Simulation summary

compound	space group	system	method	remark	result	measured
Mg$_{2}$NiO$_{3}$	P-3m1	neutral Vac$_{\mathrm{Mg}}$, periodic cell with 54 atoms	M05-2X	-	calculated widest gap in the density of states around E$_{F}$ 5.475 eV; calculated occupied-unoccupied gap 2.111 eV; total magnetization of the cell 16 μB; max. atomic spin moment m$_{s}$ 1.769 μB	-
TlGaF$_{6}$	R-3	-	DD-PBE0	-	calculated widest gap in the density of states around E$_{F}$ 7.362 eV; calculated occupied-unoccupied gap 7.362 eV	-
Ga2S2Te	I41md	-	r2SCAN+rVV10	-	calculated widest gap in the density of states around E$_{F}$ 2.499 eV; calculated occupied-unoccupied gap 2.499 eV	-
Sc$_{5}$In$_{2}$GaN$_{8}$	Cm	P$_{\mathrm{N}}$ (site 7 of 8), substitution level 1/32	hybrid DFT (HSE06)	doubtful: the cell isn't fully relaxed	calculated widest gap in the density of states around E$_{F}$ 2.105 eV; calculated occupied-unoccupied gap 2.105 eV	-
SrS$_{2}$	C2/c	neutral S$_{\mathrm{i}}$, periodic cell with 24 atoms	TASK	-	calculated widest gap in the density of states around E$_{F}$ 1.828 eV; calculated occupied-unoccupied gap 1.828 eV	SrS2 (C2/c): band gap = 2.47 eV (nanostructure, diffuse reflectance)
KNaNbOF$_{5}$	P4/nmm	-	hybrid DFT (HSE06)	-	calculated widest gap in the density of states around E$_{F}$ 6.467 eV; calculated occupied-unoccupied gap 6.467 eV	-
pyrite-type SnO2	Pa-3	Pt substituting for Sn, 1 in 16	DFT (LDA)	-	calculated widest gap in the density of states around E$_{F}$ 0.632 eV; calculated occupied-unoccupied gap 0.632 eV	SnO2 (P42/mnm): band gap = 3.7 eV (n-type)
PbCO$_{2}$Cl	C2/m	P$_{\mathrm{C}}$, substitution level 1/8	evGW@r2SCAN	doubtful: the cell's symmetry or starting geometry may have kept it from a lower structure	calculated widest gap in the density of states around E$_{F}$ 2.839 eV; calculated occupied-unoccupied gap 2.839 eV	-
Ge$_{5}$Si	P2$_{1}$	-	hybrid DFT (HSE06)	-	calculated widest gap in the density of states around E$_{F}$ 0.596 eV; calculated occupied-unoccupied gap 0.596 eV	-
TiSnS$_{4}$	P-3m1	neutral Vac$_{\mathrm{S}}$ (site 1 of 4), periodic cell with 36 atoms	rVV10	doubtful	calculated widest gap in the density of states around E$_{F}$ 0.218 eV	-
SiO2	P212121	-	DD-r2SCANH	-	calculated widest gap in the density of states around E$_{F}$ 10.51 eV; calculated occupied-unoccupied gap 10.51 eV	SiO2 (phase not stated): band gap = 9.1 eV (298 K)
YInO3	Pnma	Sb substituting for In, 1 in 8	r2SCAN+D3(BJ)	doubtful	calculated widest gap in the density of states around E$_{F}$ 1.990 eV	undoped YInO3 (P63cm): band gap = 3.8 eV (powder, diffuse reflectance edge)
Ge$_{5}$Si$_{3}$	Pm	-	rMS-RPBEl	-	calculated widest gap in the density of states around E$_{F}$ 0.478 eV; calculated occupied-unoccupied gap 0.478 eV	-
Sr$_{2}$AlNbO$_{6}$	Fm-3m	S$_{\mathrm{O}}$, substitution level 1/24	GW (G0W0@r2SCAN)	-	calculated widest gap in the density of states around E$_{F}$ 4.346 eV; calculated occupied-unoccupied gap 4.346 eV	-
Li$_{4}$Cl$_{3}$Br	Pm-3m	neutral Vac$_{\mathrm{Li}}$ (next to 6 Cl), periodic cell with 32 atoms	DFT (PBEsol)	-	calculated widest gap in the density of states around E$_{F}$ 6.011 eV; calculated occupied-unoccupied gap 0.000 eV	-
GaAlSb$_{2}$	Pmm2	neutral Vac$_{\mathrm{Al}}$ (site 1 of 3), periodic cell with 24 atoms	TASK	-	calculated widest gap in the density of states around E$_{F}$ 1.010 eV; calculated occupied-unoccupied gap 0.000 eV	-
Cu$_{2}$GaAlO$_{4}$	Pmma	neutral Vac$_{\mathrm{Ga}}$, periodic cell with 32 atoms	DFT (r2SCAN)	-	calculated widest gap in the density of states around E$_{F}$ 1.367 eV; calculated occupied-unoccupied gap 0.000 eV	undoped CuAl0.5Ga0.5O2 (alloy, R-3m): band gap = 2.84 eV (optical absorption)
Zn$_{6}$Se$_{5}$Te	Cm	neutral Vac$_{\mathrm{Zn}}$ (site 5 of 6), periodic cell with 36 atoms	DFT (LDA)	-	calculated widest gap in the density of states around E$_{F}$ 0.927 eV; calculated occupied-unoccupied gap 0.000 eV	-
Fr$_{2}$MoOCl$_{5}$	I4mm	neutral Cl$_{\mathrm{i}}$, periodic cell with 36 atoms	DFT (r2SCAN)	doubtful: the moment doesn't fit the electron count, so bands are partly filled on this k-mesh	calculated widest gap in the density of states around E$_{F}$ 1.202 eV; calculated occupied-unoccupied gap 0.000 eV	-
W$_{2}$Se$_{3}$Te	Pmm2	-	r2SCAN+rVV10	-	calculated widest gap in the density of states around E$_{F}$ 1.046 eV; calculated occupied-unoccupied gap 1.046 eV	-
Gd$_{2}$SCl$_{4}$	C2/c	neutral S$_{\mathrm{Cl}}$ (next to 2 Gd), periodic cell with 28 atoms	hybrid DFT (HSE06)	-	calculated widest gap in the density of states around E$_{F}$ 2.585 eV; calculated occupied-unoccupied gap 1.601 eV; total magnetization of the cell 57 μB; max. atomic spin moment m$_{s}$ 7.012 μB	-
chalcopyrite CdSiAs$_{2}$	-	Ag$_{\mathrm{Si}}$, substitution level 1/8	DFT (PBEsol)	-	calculated widest gap in the density of states around E$_{F}$ 0.270 eV; calculated occupied-unoccupied gap 0.000 eV	undoped CdSiAs2 (I-42d): band gap = 1.6 eV
stannite Cu$_{2}$CdSnS$_{4}$	-	Ru$_{\mathrm{Sn}}$, substitution level 1/4	CAM-B3LYP	-	calculated widest gap in the density of states around E$_{F}$ 4.044 eV; calculated occupied-unoccupied gap 4.044 eV	undoped Cu2CdSnS4 (tetragonal, I-42m): band gap = 1.39 eV
InGa4Al3N8	Cm	-	optB88-vdW	-	calculated widest gap in the density of states around E$_{F}$ 1.970 eV; calculated occupied-unoccupied gap 1.970 eV	-